DFT results

Q: What does MACE-MPA-0 (machine-learned potential) give for monoclinic SSe3Zr5 (#8)?
A: The heat of formation is -1.19 eV atom⁻¹.

Task: estimate the optPBE-vdW result for orthorhombic Pt2U (#63).
Answer: magnetic moment per atom 0.50 μ_B/atom

Task: estimate the DFT-LDA result for NbPd2 (Immm) (+3% uniaxial strain along [100]).
Answer: average DOS within approximately ±0.2 eV of the Fermi level 0.634 states/eV per atom and average band velocity magnitude at EF 4.903 10⁵ m/s

Task: estimate the PET-OMAD-S (machine-learned potential) result for tetragonal Mo5NbTi2 (#123).
Answer: heat of formation -0.10 eV atom⁻¹

Task: estimate the MACE-MPA-0 (machine-learned potential) result for tetragonal Ba2Ca4O8Ti (#139).
Answer: heat of formation -2.87 eV atom⁻¹

Task: estimate the GGA-PBEsol result for Zr2RuPt3Si4 (P-4m2) (at 15 GPa).
Answer: volume 14.8 A^3/atom

Task: estimate the DFT-LDA result for trigonal GeNScTi (#164) (remark: doubtful: it includes the strain energy of another functional's geometry).
Answer: heat of formation -1.51 eV atom⁻¹

Q: What does MACE-MPA-0 (machine-learned potential) give for hexagonal AsC2Mn4Ni (#187) (+1.6% isotropic strain within the (11-20) plane)?
A: The energy relative to the unstrained structure is 2.742 meV per atom and the average in-plane stress (tensile positive) is 2.487 GPa.

Task: estimate the PET-OMat-S (machine-learned potential) result for orthorhombic ordered In0.8Ga0.2As0.2Sb0.8 (#44) (-0.8% isotropic strain within the (001) plane).
Answer: volume 33.5 A^3/atom

Task: estimate the GGA-PBEsol result for monoclinic Au5Cr (#12) (-2% axial strain in the [001] direction).
Answer: volume 16.5 A^3/atom

Q: What does r²SCAN give for Co4Cu3 (I4/mmm) (on the lattice of Co4Pd3)?
A: The magnetic moment per atom is 1.04 μ_B/atom.

Task: estimate the HSE result for Ta3Au (Cmmm) (at 8 GPa).
Answer: theoretical VBM–CBM gap 0.00 eV
As measured, Ta3Au (A15, Pm-3n) at ambient pressure has a band gap of 0 eV (a metal, no gap).

Task: estimate the B3LYP result for rutile-type zirconium oxide.
Answer: theoretical minimum direct band gap 5.491 eV
In experiments on ZrO2 (monoclinic, P21/c), the smallest direct gap is 5.3 eV (electron energy loss spectroscopy).

Task: estimate the PBE0 result for C2N2Se3 (Pnma).
Answer: theoretical VBM–CBM gap 3.62 eV

Q: What does GGA-PBEsol give for tetragonal Al8Ni3Rh3Ru2 (#123) (+1% biaxial (001) strain at constant perpendicular cell length)?
A: The average DOS within approximately ±0.4 eV of the Fermi level is 0.356 states/eV per atom, the energy relative to the unstrained structure is 3.583 meV per atom and the average in-plane stress (tensile positive) is 4.268 GPa.

Q: What does GGA-PBEsol give for Sc4Ni3In (R-3m)?
A: The c33 is 173.3 GPa, the c44 is 37.78 GPa, the ν (Hill average) is 0.338, the longitudinal acoustic velocity (polycrystalline average) is 5.189 km s⁻¹, the transverse wave speed cT in a polycrystalline solid is 2.567 km s⁻¹ and the Debye temperature from elastic constants is 334.8 K.

Q: What does BEEF-vdW give for monoclinic C6N6S3 (#4)?
A: The hole conductivity effective mass (directional harmonic mean) is 3.518 mₑ.

Q: What does GGA-PBEsol give for tetragonal ILa2O4Yb (#123) (+2% isotropic strain within the (001) plane)?
A: The volume is 19.3 A^3/atom.

Task: estimate the GGA-PBEsol result for CuCoBr2I2 (P1).
Answer: longitudinal acoustic velocity (polycrystalline average) 1.978 km s⁻¹, transverse wave speed cT in a polycrystalline solid 1.176 km s⁻¹ and Debye temperature from elastic constants 125.0 K

Q: What does r²SCAN give for SrAgAs (P-6m2)?
A: The volumetric mass density is 5.908 g/cm³, the avg. NN distance rNN is 2.857 Å, the unit-cell parameter a is 4.491 Å, the lattice parameter c is 4.351 Å and the average nearest-neighbor distance at the 3-coordinate Ag site is 2.593 Å.

Q: What does MS2 give for Li2SiSO6 (R3)?
A: The heat of formation is -1.82 eV atom⁻¹.

Q: What does SevenNet-0 (machine-learned potential) give for Co2PdFe9 (P4/mmm) (remark: without LO-TO splitting)?
A: The highest phonon wavenumber at q = 0 (without LO–TO splitting) is 279 cm-1.

Task: estimate the GAM result for orthorhombic titanium(II) selenide (#62) (-3.6% isotropic strain within the (001) plane).
Answer: average DOS within approximately ±0.2 eV of the Fermi level 0.485 states/eV per atom, energy relative to the unstrained structure 28.38 meV per atom and average in-plane stress (tensile positive) -6.774 GPa

Q: What does r²SCAN give for hexagonal Pt5Yb (#191) (+2.4% axial strain in the [0001] direction)?
A: The uniaxial tensile stress (negative in compression) is 7.443 GPa.

Task: estimate the rVV10 result for triclinic C18H4Cl4As4S4 (#2) (P = 1 GPa).
Answer: wavenumber of the lowest-lying optical phonon at the Brillouin zone centre (negative if imaginary) 38.84 cm-1

Task: estimate the r²SCAN result for Sn3ZnO4 (Amm2).
Answer: hole conductivity effective mass (directional harmonic mean) 0.699 mₑ

Q: What does HSE06+BSE give for tetragonal AgO4TaZn (#82)?
A: The Eb^exc of the direct-exciton ground state is 0.901 eV, the spectral position of the lowest-energy bright exciton is 3.236 eV and the index of refraction at 589 nm (excitons included) is 1.920.

Q: What does rVV10 give for monoclinic C28H22O2S4 (#14) (P = 4 GPa)?
A: The wavenumber of the lowest-lying optical phonon at the Brillouin zone centre (negative if imaginary) is 10.93 cm-1.

Task: estimate the vdW-DF result for rhombohedral S2Sc2Se (#160).
Answer: electron effective mass 0.84 mₑ

Task: estimate the mBEEF result for monoclinic InSr2Te4Y (#10).
Answer: hole conductivity effective mass (directional harmonic mean) 0.395 mₑ

Task: estimate the PET-OMat-S (machine-learned potential) result for orthorhombic ordered Cd0.25Zn0.75Se0.25Te0.75 (#38).
Answer: volume 29.7 A^3/atom

Q: What does GGA-PBEsol give for orthorhombic AgO2Sr (#65)?
A: The volume is 15.0 A^3/atom.